Simulation summary

According to DFT-PBE, BiP (P-6m2) has a calculated band-gap energy of 0.00 eV. Experiment gives unstrained TiN (B1, Fm-3m) a Debye temperature of 636 K (calorimetric, computed per mole of metal atoms, not per mole of all atoms, low-temperature specific heat). Experiment gives unstrained TiN (cubic, Fm-3m) a Poisson's ratio of 0.19. At the DFT-PBE level, TiN (Fm-3m) (on the lattice of HfN) shows a second-order elastic constant C44 of 129.0 GPa, a Poisson's ratio (Hill) of 0.153, a longitudinal sound speed in the polycrystalline material of 7.291 km/s, a v_t (polycrystal) of 4.666 km/s and a Θ_D (elastic) of 673.1 K. According to PBE+D3(BJ), InVS2Se2 (P-6m2) has a total magnetic moment per atom of 0.10 Bohr magnetons per atom. At the WC level, PbCdSSe (P63mc) (uniaxial strain ∥ [0001]: -1.5%) shows a calculated band-gap energy of 0.98 eV. According to DFT-PBE, cubic BaZrO3 (Pm-3m) (at 6 GPa) (remark: doubtful) has an orientationally averaged effective hole mass (harmonic average) of 1.186 m0. At the PET-OMAD-S (machine-learned potential) level, LiPtAuGa (F-43m) shows a frequency of the lowest Γ-point optical mode (negative values denote imaginary frequencies) of 122.9 cm^-1. In experiments on Tl4V2O7 (P-3m1), the volume is 18.17 Å³/atom (293 K, diffraction). According to DFT-PBE, Tl4V2O7 (P-3m1) has a volume of 19.5 Å^3/atom. According to PW91, ScMn2Sb2 (P-3m1) ((0001) biaxial strain, ε = -1.2%) has a total magnetic moment per atom of 0.00 Bohr magnetons per atom. At the DFT-PBEsol level, Ag5Cl3I2 (Immm) (+3% (001) biaxial strain, out-of-plane dimension fixed) shows an avg. NN distance r_NN of 2.807 Å, a shortest bond length from Cl to its first coordination sphere of 2.750 Å and a maximum distance from Cl to its first-shell neighbors of 2.945 Å. Measurements on In0.5Ga0.5N (alloy, wurtzite, P63mc) find a band gap of 1.75 eV (film, 295 K, optical absorption). According to DFT-r2SCAN, InGaN2 (P3m1) (+1.5% (0001) biaxial strain, out-of-plane dimension fixed) has a calculated direct band gap of 0.587 eV. According to MACE-MPA-0 (machine-learned potential), Hf9W4S (P63/mmc) ((0001) biaxial strain, ε = -1%) has an E_strain of 2.215 meV atom⁻¹ and an average of the two in-plane principal stresses (tension taken as positive) of -1.756 GPa. According to DFT-PBEsol, V2CP MAX phase (P63/mmc) has an electronic density of states near the Fermi level (within about 0.2 eV) of 0.449 states/eV per atom.